We ran DFT-r2SCAN on the (11-23) surface of RhB (P63/mmc) and found that its surface energy σ is 2.1 J/m^2.
We ran DFT-r2SCAN on CN7Ti8 (Fm-3m) (ISPIN = 1) and found that its enthalpy of formation is -1.8 eV atom⁻¹.
When InNY2 (P63/mmc) is calculated with DFT-r2SCAN, the G-modulus is 56 GPa and the Young's modulus is 138 GPa.
When the (001) Cu3La3Pd2 surface (Cmcm) is calculated with RPA, on RPBE's structures, the E_ads(H) from the RPA is -0.62 eV.
When BaGeSe4Zn (Ama2) is calculated with DFT-HSE06, the calculated bandgap energy is 2.5 eV. When it is measured, the band gap is 2.46 eV (powder).
We ran DFT-r2SCAN on the (101) surface of Fe5CoGe6 (P2/m) and found that its E_vac − EF is 4.5 eV.
We ran r2SCAN+rVV10 on the (10-10) Hf3Sn surface (P63/mmc) and found that its E_vac − EF is 4.2 eV.
When MoNi16O48Sn15 (P1) is calculated with r2SCAN+U, the enthalpy of formation is -1.6 eV atom⁻¹.